Computed values

Within EAM (force field), Ni₂CoFe (No. 25) is found to have a shear modulus (Hill average) of 63.63 GPa, a Young's modulus (Hill average) of 168.6 GPa, a Poisson's ratio (Hill average) of 0.325, a longitudinal speed of sound in a polycrystal of 5.324 km/s, a transverse speed of sound in a polycrystal of 2.713 km/s and an elastic Debye temperature of 405.2 K.
Within DFT-PBEsol, CaMgSi (P4/nmm) (on the lattice of BaMgSi) is found to have a shear modulus (Hill average) of 21.52 GPa, a Young's modulus (Hill average) of 48.48 GPa, an elastic constant C11 of 62.67 GPa, an elastic constant C12 of -1.67 GPa, an elastic constant C13 of 10.48 GPa and an elastic constant C33 of 33.91 GPa.
trigonal Te was studied in DFT (LDA), where its shear modulus (Hill average) equals 25.09 GPa, its Young's modulus (Hill average) equals 62.23 GPa, its elastic constant C11 equals 59.63 GPa, its elastic constant C12 equals 15.14 GPa, its elastic constant C13 equals 35.77 GPa and its elastic constant C33 equals 89.31 GPa. In the lab, Te (P3221) shows a shear modulus of 16 GPa (trigonal), a Young's modulus of 41 GPa, a C11 of 32.57 GPa (single crystal), a C12 of 8.6 GPa (trigonal, single crystal, constant electric field), a C13 of 25.7 GPa (single crystal) and a C33 of 71.7 GPa (trigonal, single crystal, 298 K).
V₂LiNaO₄ (No. 164) (lattice fixed to that of NaLiNb₂O₄) was studied in DFT-PBE, where its shear modulus (Hill average) equals 68.18 GPa, its Young's modulus (Hill average) equals 159.2 GPa, its elastic constant C11 equals 225.7 GPa, its elastic constant C12 equals 50.03 GPa and its elastic constant C13 equals -5.86 GPa.
wurtzite HgSe (P63mc) (on the lattice of CdSe) was studied in PET-OMAD-S (machine-learned potential), where its shear modulus (Hill average) equals 11.15 GPa, its Young's modulus (Hill average) equals 31.38 GPa, its elastic constant C11 equals 71.08 GPa, its elastic constant C12 equals 52.87 GPa, its elastic constant C13 equals 42.74 GPa and its elastic constant C33 equals 84.58 GPa. Experimentally, unstrained HgSe (F-43m) has a shear modulus of 14.8 GPa (isotropic average of measured elastic constants).
Within DFT (LDA), Sn2GeSi (P-4m2) is found to have a shear modulus (Hill average) of 41.13 GPa, a Young's modulus (Hill average) of 100.8 GPa, an elastic constant C11 of 122.4 GPa, an elastic constant C12 of 20.11 GPa and an elastic constant C13 of 41.38 GPa.
GeS (No. 160) was studied in DFT-PBE, where its shear modulus (Hill average) equals 27.82 GPa, its Young's modulus (Hill average) equals 67.53 GPa, its elastic constant C11 equals 105.5 GPa, its elastic constant C12 equals 28.56 GPa and its elastic constant C13 equals 24.19 GPa.
Ca2ZrSnO6 (P4/mmm) was studied in rigid-ion Morse (force field), where its shear modulus (Hill average) equals 95.23 GPa, its Young's modulus (Hill average) equals 241.1 GPa, its elastic constant C11 equals 290.9 GPa, its elastic constant C12 equals 148.4 GPa, its elastic constant C13 equals 71.70 GPa and its elastic constant C33 equals 378.2 GPa.
Within SevenNet-l3i5 (machine-learned potential), La₂AsO₂ (No. 139) is found to have a shear modulus (Hill average) of 27.65 GPa, a Young's modulus (Hill average) of 70.86 GPa, an elastic constant C11 of 105.2 GPa, an elastic constant C12 of 58.66 GPa, an elastic constant C13 of 18.68 GPa and an elastic constant C33 of 93.32 GPa.
Within PET-MAD-S 1.6 (machine-learned potential), cubic MoSrO₃ is found to have a shear modulus (Hill average) of 77.20 GPa, a Young's modulus (Hill average) of 201.6 GPa, an elastic constant C11 of 311.3 GPa, an elastic constant C12 of 103.2 GPa, an elastic constant C44 of 63.11 GPa and a Poisson's ratio (Hill average) of 0.305. Measurements on it find a shear modulus of 70 GPa (cubic perovskite).
Nb3V3As2 (R32) was studied in DFT-PBE, where its shear modulus (Hill average) equals 88.03 GPa, its Young's modulus (Hill average) equals 227.3 GPa, its elastic constant C11 equals 292.4 GPa, its elastic constant C12 equals 126.6 GPa, its elastic constant C13 equals 125.9 GPa and its elastic constant C33 equals 291.1 GPa.
Within rigid-ion Morse (force field), CoMg5O6 (P3m1) is found to have a shear modulus (Hill average) of 29.37 GPa, a Young's modulus (Hill average) of 81.27 GPa, an elastic constant C11 of 171.1 GPa, an elastic constant C12 of 114.6 GPa, an elastic constant C13 of 101.8 GPa and an elastic constant C33 of 114.7 GPa.
Within MACE-MPA-0 (machine-learned potential), Cd2SeTe (R3m) (on the lattice of Hg2SeTe) is found to have a shear modulus (Hill average) of 12.87 GPa, a Young's modulus (Hill average) of 34.13 GPa, an elastic constant C11 of 54.34 GPa, an elastic constant C12 of 24.01 GPa, an elastic constant C13 of 19.71 GPa and an elastic constant C33 of 59.58 GPa.
Within PET-MAD-S 1.6 (machine-learned potential), Sc₄YN₅ (No. 87) is found to have a shear modulus (Hill average) of 151.3 GPa, a Young's modulus (Hill average) of 354.3 GPa, an elastic constant C11 of 383.4 GPa, an elastic constant C12 of 77.86 GPa, an elastic constant C13 of 79.55 GPa and an elastic constant C33 of 375.1 GPa.
SnMgK₂F₆ (No. 12) was studied in DFT-PBE, where its shear modulus (Hill average) equals 17.60 GPa, its Young's modulus (Hill average) equals 46.26 GPa, its Poisson's ratio (Hill average) equals 0.314, its longitudinal speed of sound in a polycrystal equals 4.351 km/s and its transverse speed of sound in a polycrystal equals 2.266 km/s.
ScInN₂ (No. 123) was studied in SevenNet-l3i5 (machine-learned potential), where its shear modulus (Hill average) equals 96.71 GPa, its Young's modulus (Hill average) equals 245.4 GPa, its elastic constant C11 equals 323.6 GPa, its elastic constant C12 equals 106.8 GPa, its elastic constant C13 equals 114.2 GPa and its elastic constant C33 equals 275.7 GPa.
NiAgCu2 (P4mm) was studied in EAM (force field), where its shear modulus (Hill average) equals 29.13 GPa, its Young's modulus (Hill average) equals 80.47 GPa, its elastic constant C11 equals 150.1 GPa, its elastic constant C12 equals 71.75 GPa, its elastic constant C13 equals 111.9 GPa and its elastic constant C33 equals 143.0 GPa.
Within PET-OMAD-S (machine-learned potential), GaIn₃Sb₃As (No. 38) is found to have a shear modulus (Hill average) of 21.06 GPa, a Young's modulus (Hill average) of 54.43 GPa, a Poisson's ratio (Hill average) of 0.292, a Vickers hardness (empirical estimate) of 3.180 GPa, a longitudinal speed of sound in a polycrystal of 3.572 km/s and a transverse speed of sound in a polycrystal of 1.935 km/s.
Within EAM (force field), CuCo (No. 12) is found to have a shear modulus (Hill average) of 61.44 GPa, a Young's modulus (Hill average) of 160.8 GPa, a Poisson's ratio (Hill average) of 0.309, a longitudinal speed of sound in a polycrystal of 5.001 km/s, a transverse speed of sound in a polycrystal of 2.629 km/s and an elastic Debye temperature of 388.4 K.
NbMo (Pm-3m) was studied in MACE-MPA-0 (machine-learned potential), where its shear modulus (Hill average) equals 70.81 GPa, its Young's modulus (Hill average) equals 194.4 GPa, its elastic constant C11 equals 470.3 GPa, its elastic constant C12 equals 146.2 GPa, its elastic constant C44 equals 37.58 GPa and its Poisson's ratio (Hill average) equals 0.373.
SnO2 (P3221) was studied in MACE-MPA-0 (machine-learned potential), where its shear modulus (Hill average) equals 4.38 GPa, its Young's modulus (Hill average) equals 10.29 GPa, its elastic constant C11 equals 15.67 GPa, its elastic constant C12 equals 4.93 GPa, its elastic constant C13 equals -1.58 GPa and its elastic constant C33 equals 13.97 GPa. Experiment gives SnO2 (P42/mnm) a shear modulus of 98 GPa (polycrystal, ultrasonic) and a Young's modulus of 263 GPa (298 K).
Within DFT-PBEsol, CuAuLi₄Sb₂ (No. 160) is found to have a shear modulus (Hill average) of 28.47 GPa, a Young's modulus (Hill average) of 73.75 GPa, an elastic constant C11 of 115.9 GPa, an elastic constant C12 of 41.69 GPa, an elastic constant C13 of 22.18 GPa and an elastic constant C33 of 137.0 GPa.
Within PET-OMat-S (machine-learned potential), In3Ga2Sb4As (Imm2) is found to have a shear modulus (Hill average) of 21.58 GPa, a Young's modulus (Hill average) of 54.99 GPa, a Poisson's ratio (Hill average) of 0.274, a Vickers hardness (empirical estimate) of 3.258 GPa, a longitudinal speed of sound in a polycrystal of 3.602 km/s and a transverse speed of sound in a polycrystal of 2.009 km/s.
Within GFN1-xTB (tight binding), wurtzite BP (No. 186) is found to have a shear modulus (Hill average) of 137.0 GPa, a Young's modulus (Hill average) of 321.0 GPa, an elastic constant C11 of 360.9 GPa, an elastic constant C12 of 76.62 GPa, an elastic constant C13 of 43.24 GPa and an elastic constant C33 of 417.7 GPa. When BP (F-43m) is measured, the shear modulus is 157 GPa (polycrystal, derived from nanoindentation modulus and X-ray bulk modulus) and the Young's modulus is 324 GPa.